Computed values

## RhPt4Cu7 (P-3m1), Au_Cu (site 4 of 4), 3.57% Au doping
r2SCAN results
average DOS within approximately ±0.4 eV of the Fermi level: 0.525 states/eV per atom

## PdSnSe2 (R-3m), (11-20) surface, 7.9 Å film
rVV10 results
electron work function: 4.67 eV

## Ca2Ga2Al5 (P4/mmm), neutral Ga-on-Al antisite (10-fold site), 36-atom cell, from the pure elements
MS2 results
remark: doubtful: it includes the strain energy of another functional's geometry
E_f: -0.16 eV

## TiNbWAl (F-43m), neutral W-on-Ti antisite, 32-atom cell, from the pure elements
r²SCAN-L results
remark: doubtful: it includes the strain energy of another functional's geometry
E_f: 1.33 eV

## VTe2 (P-6m2), neutral Vac_V (site 3 of 3), 36 atoms per supercell
rVV10 results
average DOS within approximately ±0.4 eV of the Fermi level: 0.682 states/eV per atom
spin polarization around the Fermi energy: 4.80 %
net magnetic moment of the simulation cell (spin only): 9.706 μB
maximum local spin moment: 1.021 μB

## CaLa2Cu2O6 (1 0 1) surface (I4/mmm), t_film = 11.1 Å
r2SCAN results
average DOS within approximately ±0.2 eV of the Fermi level: 0.249 states/eV per atom

## AuCu (1 1 0) surface (I41/amd), t_film = 12.0 Å
rev-vdW-DF2 results
electron work function: 5.05 eV

## Rb2NaTlF6 (Fm-3m), neutral V_Tl, 40 atoms per supercell
r²SCAN+D3(BJ) results
remark: doubtful: the cell's symmetry or starting geometry may have kept it from a lower structure
net magnetic moment of the simulation cell (spin only): 3 μB
maximum local spin moment: 0.462 μB

## Cu2In2Sb (C2/m), Ni_Cu, 1 of 12 replaced
r2SCAN results
a-axis lattice constant: 9.418 Å
unit-cell parameter b: 3.672 Å
c lattice constant: 6.307 Å
average of the 8 shortest interatomic distances from the doping site: 2.648 Å
relative change in volume per atom: -0.760 %

## Zr3MoSi2 (Pmc21)
r2SCAN results
a-axis lattice constant: 3.506 Å
unit-cell parameter b: 9.079 Å
c lattice constant: 6.971 Å

## Rb2N3I (1 0 0) surface (P4/mbm), t_film = 6.2 Å
PBEsol results
conduction band minimum below the vacuum level: 1.47 eV

## BaMn3As3 (P63/m)
r2SCAN results
remark: doubtful: it relaxed to a cell whose proportions differ from the given one's by over 8%; without LO-TO splitting
highest phonon wavenumber at q = 0 (without LO–TO splitting): 262 cm^-1

## CoGe2, (100) film, about 7 Å thick, with Ir for the outermost Co
r2SCAN results
electron work function: 4.85 eV

## LuAlSi (Cmcm), (100) surface, 7.9 Å film
N12 results
remark: doubtful
average DOS within approximately ±0.2 eV of the Fermi level: 0.467 states/eV per atom

## Hg2Zn3Te5 (0 1 0) surface (Cm), t_film = 8.8 Å
r2SCAN results
ionization energy: 5.33 eV

## MgAl2Se4 (I-4), As_Se, 1 of 20 replaced
r2SCAN results
ΔE_sub: 2.18 eV

## Mg4Ir2GeSi (P-6m2), Ga_Ge, 1 of 4 replaced
LDA+SOC results
average DOS within approximately ±0.4 eV of the Fermi level: 0.321 states/eV per atom

## Mg3MnN3 (P3), neutral Mg-on-Mn antisite, 42-atom cell
PBEsol+DMFT results
largest long-lived d-shell local moment in the paramagnetic state: 2.179 μB
instantaneous d-shell moment (maximum over sites): 2.603 μB

## Au2AgSn4 (R-3m)
r2SCAN results
a-axis lattice constant: 4.550 Å
c lattice constant: 28.16 Å
density ρ: 9.639 g cm⁻³
average distance from each atom to its closest neighbor: 2.827 Å
minimum interatomic distance: 2.773 Å

## KRhF6 (R-3)
r2SCAN results
a-axis lattice constant: 7.410 Å
c lattice constant: 7.229 Å
density ρ: 3.709 g cm⁻³
average distance from each atom to its closest neighbor: 1.989 Å
minimum interatomic distance: 1.868 Å
experimental value: a = 7.406, c = 7.271 Å (single crystal, 158 K, single-crystal XRD)

## Mg2Pb3S3Se2 (C2/m), Br_S (next to 3 Mg and 3 Pb), 1 of 9 replaced
PBEsol results
ΔE_sub: 0.53 eV

## Li35CoO36 (R-3m)
Hartree-Fock results
maximum local spin moment: 1.971 μB

## Ag4Cu (1 1 0) surface (P4/nmm), t_film = 8.1 Å
HSE06 results
remark: doubtful: it includes the strain energy of another functional's geometry
surface energy: 0.89 J m-2

## In2SnS (1 1 0) surface (I-42d), t_film = 8.8 Å
r2SCAN results
ionization energy: 4.76 eV

## Cs2Cd2SPo2 (C2/m), (010) surface, 7.1 Å film
r²SCAN+rVV10 results
ionization energy: 4.50 eV

## NaLi3C2O6 (P-3m1)
r2SCAN results
electron effective mass: 0.80 m0

## Ge7Si (Pm), neutral Si vacancy, 32-atom cell
optPBE-vdW results
remark: doubtful
net magnetic moment of the simulation cell (spin only): 0.311 μB
maximum local spin moment: 0.048 μB

## tiemannite (HgSe), Mg_Hg, 1 of 16 replaced
r2SCAN results
calculated electronic gap between occupied and empty levels: 0.000 eV

## MnFeS3 (P21/m), (010) surface, 4.8 Å film
r2SCAN results
remark: doubtful
electron work function: 5.34 eV

## Ca2Cu3Ge (10-10) surface (P63/mmc), t_film = 9.2 Å
PBEsol results
average DOS within approximately ±0.2 eV of the Fermi level: 0.502 states/eV per atom

## CaWO4 (I41/a), (101) surface, 9.5 Å film
HSE06 results
calculated electronic band gap: 6.05 eV

## Mg2Cd2S3Te (P3m1), P substituting for Te, 1 in 4
PBEsol results
remark: doubtful: the moment doesn't fit the electron count, so bands are partly filled on this k-mesh
net magnetic moment of the simulation cell (spin only): 0.556 μB
maximum local spin moment: 0.128 μB